Computed values

1. Zn$_{2}$Al$_{7}$(10$\bar{1}$0) surface (P$\bar{3}$1m), film thickness 4.2 Å: PBEsol density of states within about 0.2 eV of the Fermi level 0.450 states/eV per atom
2. MnCo3 (R-3m): r²SCAN+SOC (remark: doubtful: the result may owe much to the strain of another method's geometry) largest spin moment on one atom 3.196 μB [experiment: Co0.75Mn0.25 (alloy, Fm-3m): ordered moment 0.6 μB (for Co, average moment)]